First-principles data

crystal  space group  system  measured  method  remark  result
tetragonal GaAl2Sb3  I-4m2  at 1.5 GPa  -  PET-OMat-S (machine-learned potential)  without LO-TO splitting  ω_max(Γ) 340 cm-1
monoclinic Pd10MgZn  C2/m  -  -  MACE-MPA-0 (machine-learned potential)  -  bulk modulus B 136 GPa
gahnite (ZnAl2O4)  -  -  highest zone-centre phonon = 758 cm⁻¹ (single crystal, Raman)  GGA-PBEsol  without LO-TO splitting  ω_max(Γ) 751 cm-1
tetragonal TaPtRhZn  I-4m2  -  -  LDA (VWN)  -  DOS near EF (about ±0.2 eV) 0.374 states/eV per atom; average band velocity magnitude at EF 3.068 10⁵ m/s